When WC-type hafnium(III) nitride is calculated with PET-OMat-S (machine-learned potential), the atomic volume is 12.0 Å³/atom. Experiment gives HfN (Fm-3m) a volume of 11.53 Å³/atom (diffraction).